DFT results

At the mBEEF level, AgHg2GaTe4 (space group I-42m) (-2.25% biaxial strain in the (001) plane) shows a volume of 32.0 Å³/atom. At the SOGGA level, BiTl2FeO6 (space group P1) (spins up-up-down) shows a magnetic moment of 0.17 μB/atom. At the DFT (LDA) level, a nanosheet of ordered GeSe₀.₅Te₀.₅ (+1.5% in-plane biaxial strain) (remark: doubtful) shows an electron affinity of 3.89 eV. At the SevenNet-l3i5+D3(BJ) (machine-learned potential) level, In4GaScN6 (space group P3) shows a volume of 14.7 Å³/atom. According to DFT (r2SCAN), CaTi2O4 (space group Cmcm) (+1% biaxial strain in the (001) plane) has a volume of 10.9 Å³/atom. In the lab, unstrained CaTi2O4 (Cmcm) shows a volume of 10.87 Å³/atom (diffraction). According to r2SCAN+SOC, Ga₂ZnCu (space group Cmcm) has a density of states within about 0.2 eV of the Fermi level of 0.236 states/eV per atom. At the DFT-PBEsol level, Sc₂S₂Se (space group Immm) shows a bulk modulus of 58 GPa. According to M06-SX, PtHf₃Se₈ (space group P1) ((001)-plane biaxial strain: -3%) has a computed band gap of 1.04 eV.